Computed values

## Ca2FeO3Cl (space group P4/nmm)
r2SCAN+D3(BJ) results
density of states N(E) averaged over approximately E$_{F}$ ± 0.4 eV: 0.147 states/eV per atom
spin polarization near E$_{F}$: -56.69 %
maximum local spin moment: 3.930 Bohr magnetons
expt.: ordered moment 3.89 μB (for Fe, 4 K, neutron powder diffraction)

## Mg2 Sn1 Te4 (space group No. 121)
WC results
hole eff. mass (directional harmonic avg.): 0.257 m₀
polycrystalline Poisson's ratio ν (Hill average): 0.325
longitudinal wave velocity of the polycrystalline aggregate: 2.844 km/s
polycrystalline transverse sound velocity: 1.449 km/s
Debye temperature Θ$_{D}$ from the average sound velocity: 148.7 K

## In1 N1 Y3 (space group No. 221)
SevenNet-l3i5 (machine-learned potential) results
formation energy: -1.0 eV/atom

## Co4ZnIn3 (space group P4/mmm)
PET-OMat-S (machine-learned potential) results
lowest zone-center optical phonon frequency (negative if imaginary): 75.90 cm-1

## Ga3 Sb1 Se2 Te4 (space group No. 6)
MACE-MPA-0+D3(BJ) (machine-learned potential) results
remark: doubtful: it relaxed to a cell whose proportions differ from the given one's by over 8%; without LO-TO splitting
highest-frequency Γ mode without LO–TO splitting: 185 cm-1

## C$_{2}$HCl$_{5}$ (space group No. 62), +0.8% [001] uniaxial strain
HSE06+D3(BJ) results
effective mass of electrons: 1.83 m₀

## Sb1 U1 (space group No. 194), initialized in the wurtzite phase
HSE06 results
magnetic moment per atom: 1.5 μB per atom

## In2 O3 (space group No. 36), +3% (001) biaxial strain
r2SCAN results
volume per atom: 20 Å^3/atom
expt.: unstrained In2 O3 (R-3c): volume 12.61 Å³/atom (diffraction)

## Ag6 Br1 O5 P1 (space group No. 216)
vdW-DF results
volume per atom: 18 Å^3/atom

## Cd2 Cu1 Sc1 Te4 (space group No. 39)
r2SCAN results
formation energy: -0.7 eV/atom

## Mg2FeH6 (space group Fm-3m)
PBEsol results
median photon energy of the optical transitions: 6.546 eV

## Ca2AuP (space group R3m)
PBEsol results
remark: doubtful
ε(0): 20

## WAlO4 (space group C2/m), +2.4% biaxial strain in the (001) plane, other dimensions held
PBEsol results
calculated E$_{g}$^dir: 1.104 eV

## La4 O12 Ti3 (space group No. 148), strained +3.6% in shear between [11$\bar{2}$0] and [1$\bar{1}$00]
r2SCAN results
mean distance to the closest neighbouring atom: 2.019 Å
shortest La–neighbor distance in the first coordination shell: 2.408 Å
first-shell La bond distance (max.): 2.850 Å

## TaTe3Se (space group Ama2)
PBEsol results
lowest zone-center optical phonon frequency (negative if imaginary): 68.38 cm-1

## Bi2 O2 Se1 (space group No. 139)
HSE06 results
calculated band gap: 1.2 eV